DFT results

hcp Rh(0001) slab (P63/mmc), 10.8 Å film | DFT-LDA | calculated electronic band gap: 0.00 eV [measured: bulk Rh (Fm-3m): band gap = 0 eV (a metal, no gap)]
Al2GaP2As(010) slab (Imm2), 17.6 Å film | DFT (PBEsol) | VBM depth below vacuum: 5.31 eV
MnFeGe4, slab model of the (100) surface, about 9 Å thick, with Sn for the outermost Ge | DFT (PBE) | near-Fermi-level density of states (DOS, window half-width ≈ 0.2 eV): 0.825 states/eV per atom | spin polarization around the Fermi energy: -33.88 % | largest on-site spin moment: 2.673 Bohr magnetons
HfTiNbVO8 (Cm) | HSE06 hybrid DFT | largest on-site spin moment: 1.523 Bohr magnetons
thenardite-type Ag2SO4(001) slab, 12.3 Å film | DFT (PBE) | ⟨dNN⟩: 1.721 Å | separation of the film's two opposite outermost atomic planes: 11.27 Å | separation of the closest pair of atoms: 1.487 Å
BaPI (Cc) | DFT (PBE) | separation of the closest pair of atoms: 2.631 Å
VSiC2(11-20) slab (P3m1), 6.2 Å film | DFT (PBEsol) | ⟨dNN⟩: 1.843 Å | separation of the film's two opposite outermost atomic planes: 4.816 Å | separation of the closest pair of atoms: 1.791 Å
BaSrNBr (R3m), C_N, 1 in 7 | PW91 | cell spin magnetic moment: 1 Bohr magnetons | largest on-site spin moment: 0.588 Bohr magnetons